Computed values

When Bi₄In₄KRb₃H₄ (R3m, rhombohedral) is calculated with r2SCAN+rVV10, the calculated smallest direct gap is 0.199 eV.

We ran sX-LDA on CdMgLi$_2$P$_2$ (#115) and found that its calculated smallest direct gap is 1.820 eV and its hole mass (harmonic mean over directions) is 0.288 m_e.

We ran PBEsol on MgCs$_2$Si (#63) and found that its calculated smallest direct gap is 0.322 eV.

We ran HSE06 on BiInO3 (Pna21) (+0.8% uniaxial strain along [010]) and found that its calculated smallest direct gap is 4.265 eV.

When SnIn$_4$Se$_4$ (#205) is calculated with LDA, the calculated smallest direct gap is 0.915 eV. Experimentally, it has a band gap of 1.6 eV (powder, diffuse reflectance UV-visible spectroscopy).

When chalcopyrite-type zinc tin antimonide (+2.4% uniaxial strain along [110]) is calculated with HSE06, the calculated smallest direct gap is 0.367 eV. As measured, unstrained ZnSnSb2 (I-42d) has a band gap of 0.4 eV.

When SnGe$_{12}$Si (#160) (at 4 GPa) is calculated with HSE06, the calculated smallest direct gap is 0.381 eV.

When Ba$_3$As$_2$S$_8$ (#164) (-0.75% biaxial strain in the (0001) plane) is calculated with DD-r2SCANH, the calculated smallest direct gap is 2.674 eV and the median energy of the optical transitions is 7.777 eV.

We ran HSE06+D3(BJ) on C$_{16}$H$_4$F$_6$P$_2$O$_2$ (#2) and found that its calculated smallest direct gap is 2.267 eV, its shear modulus (Hill average) is 4.60 GPa, its Young's modulus (Hill average) is 12.09 GPa and its Poisson's ratio (Hill average) is 0.315.

We ran AM05 on calcium zirconium oxide (#38) (on the lattice of PbZrO3) and found that its calculated smallest direct gap is 4.070 eV.

When Zn2Sb2O7 (C2/m) (+1.2% uniaxial strain along [001]) is calculated with HSE06, the calculated smallest direct gap is 3.602 eV, the hole mass (harmonic mean over directions) is 2.844 m_e, the energy relative to the unstrained cell is 0.205 meV/atom and the uniaxial stress, positive in tension is 0.468 GPa.

When CuAs3O8 (C2/m) is calculated with HSE03, the calculated smallest direct gap is 0.721 eV.

When C10H16N2Se2 (P-1) (at 1 GPa) is calculated with DD-RSH-CAM, the calculated smallest direct gap is 4.737 eV.

When Sb4S3Se2Te (P3m1) (+0.75% uniaxial strain along [1-100]) is calculated with HSE06+D3, the calculated smallest direct gap is 0.770 eV, the energy relative to the unstrained cell is 0.293 meV/atom and the uniaxial stress, positive in tension is 0.487 GPa.

When Ba2Sr2Se3Te (I4/mmm) (at 2 GPa) is calculated with LDA, the calculated smallest direct gap is 1.905 eV.

We ran HSE06 on Cs2TlAlCl6 (Fm-3m) (+1.5% biaxial strain in the (111) plane) and found that its calculated smallest direct gap is 5.250 eV, its hole mass (harmonic mean over directions) is 1.244 m_e, its energy relative to the unstrained cell is 0.874 meV/atom and its mean in-plane stress, positive in tension is 0.342 GPa.